DFT results

Al5P2As3 (space group I-4m2, tetragonal), at 6 GPa by r²SCAN → mean atomic volume 21 Å^3/atom
MnSn (space group P213, cubic) by PET-OMat-S (machine-learned potential) → mean atomic volume 18 Å^3/atom
NaZr2AsTe2 (space group R-3m, rhombohedral) by HISS → mean atomic volume 25 Å^3/atom
Ga2AlNAs2 (space group Cm, monoclinic) by LDA → mean atomic volume 18 Å^3/atom
IrGaO4 (space group Cmmm, orthorhombic) by PBEsol → mean atomic volume 10 Å^3/atom
cubic inverse perovskite Ca3GeO, +0.75% uniaxial strain along [001] by BEEF-vdW → mean atomic volume 22 Å^3/atom; vs lab value: unstrained Ca3GeO (Pm-3m): volume 21.14 Å³/atom (diffraction)
t-HfO2, -1.2% biaxial strain in the (100) plane by revTPSS → mean atomic volume 11 Å^3/atom; vs lab value: unstrained HfO2 (P21/c): volume 11.53 Å³/atom (diffraction)
InAl2N3 (space group Imm2), -0.5% biaxial strain in the (010) plane by vdW-DF-cx → mean atomic volume 12 Å^3/atom
CaAs2 (space group P21/m, monoclinic) by PBEsol → mean atomic volume 22 Å^3/atom
Hf3WC4 (space group Pm-3m, cubic) by LDA → mean atomic volume 11 Å^3/atom
Zr3Cu (space group P4/mmm, tetragonal) by HSE06 → mean atomic volume 20 Å^3/atom
TiMo2TaSi4 (space group Pmm2, orthorhombic), +3% uniaxial strain along [010] by r²SCAN → mean atomic volume 15 Å^3/atom
NbRuIrCo (space group Pmmm, orthorhombic), +0.8% biaxial strain in the (001) plane by PBEsol → mean atomic volume 14 Å^3/atom
AgMgRhH6 (space group F-43m, cubic) by r²SCAN+SOC → mean atomic volume 9 Å^3/atom
hexagonal BaBr2, +3% uniaxial strain along [1-100] by TM → mean atomic volume 34 Å^3/atom; vs lab value: unstrained BaBr2 (Pnma): volume 33.90 Å³/atom (diffraction)
ScAgS2 (space group P3m1) by HISS+SOC → mean atomic volume 21 Å^3/atom